bcc Cs
functional: GGA-PBEsol
remark: from a calculation that gave no moduli
C11: 2.3 GPa
C12: 2.0 GPa
C13: 2.0 GPa
C33: 2.3 GPa
C44: 1.5 GPa
C66: 1.5 GPa
observed: C11 2.5 GPa (bcc, 298 K), C12 2.06 GPa (cubic, single crystal, 78 K), C44 1.48 GPa (bcc, single crystal, 78 K)

monoclinic NbLaO₄
functional: r²SCAN
ε∞: 4.41

bixbyite In₂O₃
functional: r2SCAN+D3
remark: of the electrons alone, at long wavelengths
index of refraction: 2.07
birefringence δ: 0.000
observed: refractive index 1.95 (at 1250 nm)

HgBa₂S₅ (No. 62)
functional: PBE0
atomic volume: 28.2 Å³ per atom
observed: volume 27.67 Å³/atom (293 K, diffraction)

NiSO₄ (No. 63)
functional: revTPSS
m_spin(Ni): 1.63 μB
observed: ordered moment 2.1 μB (orthorhombic, for Ni, 4.2 K)

zincblende ZnTe
functional: AM05
ΔEf: -0.41 eV atom⁻¹
observed: formation enthalpy -28.1 kcal/mol (298 K)

ZnBaF₄ (No. 36)
functional: PBE, Reuss's bound, as under hydrostatic pressure
bulk modulus B: 53 GPa

Au₂Hf (No. 139)
functional: MACE-MPA-0 (a learned potential that was trained on PBE), at its own relaxed structure and not DFT's
ΔEf: -0.57 eV atom⁻¹

CsCl-type IrLu
functional: r2SCAN0
m_spin(Ir): 0.28 μB

Fe₅Y₃O₁₂ (No. 230)
functional: HSE06
C33: 270 GPa
C44: 78.6 GPa
C66: 78.6 GPa
observed: C44 76.6 GPa (298 K, ultrasonic velocities)

Mn₂BaP₂ (No. 139)
functional: r²SCAN
E_coh: 4.10 eV atom⁻¹

Ag₂Gd (No. 139)
functional: BEEF-vdW
remark: in its own antiferromagnetic order
magnetization M: 0.00 μ_B/atom

B1 RbCl
functional: AM05
TO(Γ) frequency: 99.1 cm⁻¹
observed: zone-centre TO phonon 116 cm⁻¹ (infrared reflectivity oscillator fit)

PbAlO(BO3) (Pnma)
functional: AM05
C33: 132 GPa
C44: 81.2 GPa
C66: 56.3 GPa

tetragonal KN3 (I4/mcm)
functional: BLYP
low-frequency dielectric constant: 6.8
observed: static permittivity 6.9

C49 ZrSi₂
functional: PBE+D3
ΔEf: -0.77 eV atom⁻¹
observed: formation enthalpy -159.4 kJ/mol (orthorhombic, 298 K)

CsCl-type LuPd (Pm-3m)
functional: GGA-PBE
atomic volume: 20.5 Å³ per atom
observed: volume 20.04 Å³/atom (diffraction)

A15 AuNb₃
functional: optB86b-vdW
m_spin(Nb): 0.00 μB

hexagonal Laves phase Os₂La
functional: RPBE
unit cell dimension a: 5.406 Å
c: 9.337 Å
observed: a = 5.419, c = 9.083 Å (MgZn2 type (C14))

AsSeI (No. 14)
functional: HSE06
remark: it relaxed far from the starting structure
calculated Eg^dir: 2.60 eV

AgBiP2S6 (P-1)
functional: MS2
remark: it relaxed far from the starting structure
atomic volume: 23.2 Å³ per atom
observed: volume 21.67 Å³/atom (293 K, diffraction)

ZnEu₂Ge₂OS₆ (No. 113), structure from r2SCAN relaxation
functional: LC-ωPBE
calculated bandgap energy: 7.02 eV
observed: band gap 2.35 eV (powder, diffuse reflectance)

alpha-Ti (No. 194)
functional: SCAN
G_iso: 53.7 GPa
E_iso: 140 GPa
Poisson coefficient ν in the isotropic approximation: 0.303
C11: 195 GPa
C12: 83.5 GPa
C13: 78.6 GPa
observed: shear modulus 45 GPa (polycrystal, 298 K, commercial purity, grade 1, typical, torsion), Young's modulus 107 GPa (α (hcp), 298 K), Poisson's ratio 0.33 (alpha, hcp, commercially pure), C11 162 GPa (hexagonal, single crystal, 298 K), C12 92 GPa (hcp alpha, single crystal, ultrasonic), C13 69 GPa (hcp)

B19 PdTi (No. 51)
functional: AM05
unit cell dimension a: 4.525 Å
cell parameter along the b axis: 2.754 Å
c: 4.834 Å
observed: a = 4.55 Å (powder, X-ray diffraction, on the paper's own axes)

spinel Cr₂CdO₄
functional: revPBE
remark: in its own antiferromagnetic order
magnetization M: 0.00 μ_B/atom

MnCu₆La₄S₁₀ (No. 2)
functional: PBE+D3
remark: D3 may have made this false
unit cell dimension a: 6.460 Å
cell parameter along the b axis: 7.246 Å
c: 8.738 Å
lattice angle α: 83.30 deg
β: 74.32 deg
lattice angle γ: 89.89 deg

SrIn2O4 (Pnma)
functional: PBE0
unit cell dimension a: 9.840 Å
cell parameter along the b axis: 3.268 Å
c: 11.509 Å
observed: a = 9.809, b = 3.265, c = 11.449 Å (diffraction, on the paper's own axes)

covellite CuS (No. 194)
functional: BEEF-vdW
ΔEf: -0.20 eV atom⁻¹
observed: formation enthalpy -53.1 kJ/mol (298 K)

RbClO₃ (No. 160)
functional: vdW-DF3-opt2
unit cell dimension a: 6.023 Å
c: 8.027 Å
observed: a = 6.089, c = 8.174 Å

α′-V₂NaO₅
functional: r2SCAN+rVV10
remark: in its own antiferromagnetic order
magnetization M: 0.00 μ_B/atom

CsLaP4O12 (P21), on the r2SCAN structure
functional: HISS
calculated bandgap energy: 8.10 eV

Al₂MgO₄ spinel (No. 227)
functional: PBE0
C33: 284 GPa
C44: 154 GPa
C66: 154 GPa
observed: C44 155 GPa (single crystal, 295 K, Brillouin scattering)